Simulation summary

Formula & Space group & System & Functional & Remark & Mean atomic volume [A^3/atom] & measured \\
\hline
rhombohedral ScSe$_2$Tl & R$\bar{3}$m, rhombohedral & - & rev-vdW-DF2 & - & 26.1 & - \\
FeCoPt & I4mm & - & PET-OMat-S (machine-learned potential) & - & 13.0 & - \\
orthorhombic In$_3$PSb$_2$ & Imm2, orthorhombic & +1.5% axial strain in the [100] direction & MACE-MPA-0 (machine-learned potential) & - & 32.7 & - \\
InBNSb & P3m1 & - & PBEsol & - & 17.1 & - \\
epsilon-InSe & P-6m2 & -2% biaxial strain in the (0001) plane & PBE+D3(BJ) & - & 28.3 & - \\
trigonal Ge$_3$Sn & P$\bar{3}$m1, trigonal & - & PET-OMat-S (machine-learned potential) & - & 27.0 & - \\
hexagonal Cs$_6$MnO$_4$ & P6$_3$mc, hexagonal & - & PBE+U & - & 29.3 & - \\
rhombohedral SSeZn$_2$ & R3m, rhombohedral & pressurized to 2 GPa & PBEsol & - & 20.2 & - \\
Mo6O & P-31m & - & WC & - & 14.3 & - \\
α′-NaO$_5$V$_2$ & - & - & MACE-MPA-0 (machine-learned potential) & - & 13.5 & volume 12.25 Å³/atom (295 K, diffraction) \\
Ba2LuNi3O7 & Pmmm & - & PBE+U & - & 13.4 & - \\
tetragonal MgO$_2$Zn & P$\bar{4}$m2, tetragonal & biaxially strained by +0.75% in the (001) plane & r2SCAN & - & 11.8 & - \\
monoclinic Co$_2$Pd$_3$Pt$_2$Si & Pm, monoclinic & - & PBEsol & - & 13.5 & - \\
rhombohedral B$_3$P$_4$Sb & R3m, rhombohedral & pressurized to 3 GPa & PBE & - & 14.4 & - \\
TiBiFe2O6 & R3 & - & PBEsol & - & 11.3 & - \\
monoclinic CaP$_4$Pd$_4$Ti & C2/m, monoclinic & - & r2SCAN & - & 15.9 & - \\
tetragonal silver antimony diselenide & P4/mmm, tetragonal & -0.75% axial strain in the [110] direction & r2SCAN & - & 23.4 & - \\
hexagonal CuTa & P6$_3$/mmc, hexagonal & - & PET-OMat-S (machine-learned potential) & - & 16.4 & - \\
tetragonal Co$_3$FeMnNi$_3$ & P$\bar{4}$m2, tetragonal & biaxially strained by -1% in the (001) plane & SevenNet-l3i5 (machine-learned potential) & - & 10.9 & - \\
tetragonal Co$_3$Fe$_3$Ni$_4$ & P4mm, tetragonal & +2% axial strain in the [001] direction & PBE & - & 11.2 & - \\
tetragonal BaEuGe$_4$P$_4$ & P4$_2$mc, tetragonal & - & PBE+U & - & 24.5 & - \\
NaCl-type magnesium telluride & - & - & PET-OMat-S (machine-learned potential) & - & 26.6 & MgTe (P63mc): volume 33.00 Å³/atom (diffraction) \\
orthorhombic Nb$_3$W$_2$ & Fmmm, orthorhombic & - & PET-MAD-S 1.6 (machine-learned potential) & - & 17.3 & - \\
monoclinic GeN$_4$Si$_2$ & P2$_1$/m, monoclinic & - & PBE & - & 11.3 & - \\
cubic Ge$_7$Si & P$\bar{4}$3m, cubic & - & GFN1-xTB (tight binding) & - & 24.0 & - \\
rhombohedral In$_3$Pt$_2$Sc & R3m, rhombohedral & - & WC & - & 21.7 & - \\
RhCo & Imma & - & LDA & doubtful & 11.6 & - \\
CsCl-type cobalt monosilicide & - & - & PW91 & - & 10.9 & - \\
trigonal C$_6$Si$_5$Sn & P3m1, trigonal & - & PBE & - & 11.4 & - \\
cubic O$_6$PbSnSrTi & F$\bar{4}$3m, cubic & - & MACE-MPA-0 (machine-learned potential) & - & 13.1 & - \\
GaSb & P4/nmm & - & rev-vdW-DF2 & - & 23.7 & - \\
monoclinic MoS$_3$SeW & Cm, monoclinic & biaxially strained by +1.5% in the (100) plane & PBE+D3(BJ) & - & 18.2 & - \\